Comparing methods with experiment: lattice constant a

Cs2VF6 (Fm-3m)
- experiment: 9.03 Å (K2PtCl6 type)
- calculated, DFT (r2SCAN): 8.979 Å

tetragonal SrZrO3 (I4/mcm)
- experiment: 5.85 Å (tetragonal, high-temperature form, above 900 C)
- calculated, hybrid DFT (HSE06): 5.769 Å
- calculated, DFT (r2SCAN): 5.771 Å
- calculated, DFT-PBEsol: 5.744 Å

HoCo2Si2 (I4/mmm)
- experiment: 3.887 Å (polycrystal, neutron powder diffraction)
- calculated, DFT-PBEsol: 3.828 Å

D022 TaNi3
- experiment: 3.627 Å (diffraction)
- calculated, DFT-PBE: 3.636 Å
- calculated, DFT (r2SCAN): 3.599 Å
- calculated, DFT-PBEsol: 3.588 Å

fluorite-type SrCl2
- experiment: 6.97 Å (cF12)
- calculated, DFT-PBE: 7.039 Å
- calculated, DFT-PBEsol: 6.914 Å
- calculated, DFT (r2SCAN): 6.994 Å

EuZn2Ge2 (I4/mmm)
- experiment: 4.348 Å (single crystal, single-crystal X-ray diffraction)
- calculated, DFT-PBE: 4.28 Å

Pu2O2Se (P-3m1)
- experiment: 3.96 Å (La2O3 type)
- calculated, DFT-PBEsol: 3.851 Å

Np2Se5 (P42/nmc)
- experiment: 5.449 Å (100 K, diffraction)
- calculated, DFT-PBEsol: 5.396 Å